Calculated properties

We ran PBE on TaSiC2 in P6_3mc, No. 186 and found that its density of states within about 0.4 eV of the Fermi level is 0.275 states/eV per atom.
When FeSi-type osmium monosilicide (+1% biaxial strain parallel to (111)) is calculated with MACE-MPA-0 (machine-learned potential), the volume is 13.8 Å³/atom. Experimentally, unstrained OsSi (P213) has a volume of 13.22 Å³/atom (diffraction).
When WRe in Cmmm, No. 65 (-2% biaxial strain parallel to (100)) is calculated with EAM (force field), the lowest optical phonon at the zone centre (negative if imaginary) is 127.0 cm⁻¹.
When Sc2GaAl3N6 in Cm (+1% biaxial strain in the (100) plane) is calculated with PBE, the volume is 10.0 Å³/atom.
We ran HSE06 on HgZnSe2 in P3m1 and found that its calculated band gap is 0.84 eV.
When ordered RuGe0.25Si0.75 in R3, No. 146 is calculated with optB88-vdW, the calculated band gap is 0.15 eV.
When ordered CdSe0.5Te0.5 in R3m, No. 160 is calculated with PBEsol, the elastic constant C33 is 73.91 GPa and the elastic constant C44 is 12.46 GPa.
When monoclinic gallium sesquisulfide is calculated with PBEsol, the lattice constant a is 11.12 Å, the lattice constant b is 6.393 Å, the lattice constant c is 7.004 Å, the density is 3.667 g/cm³, the mean distance to the nearest neighbour is 2.249 Å and the β of the conventional cell is 121.0 °. Measurements on it find a = 11.117 Å (monoclinic ordered metal-deficient zinc blende, Cc setting, powder XRD, on the paper's own axes) and a density of 3.7 g/cm³ (monoclinic, 298 K).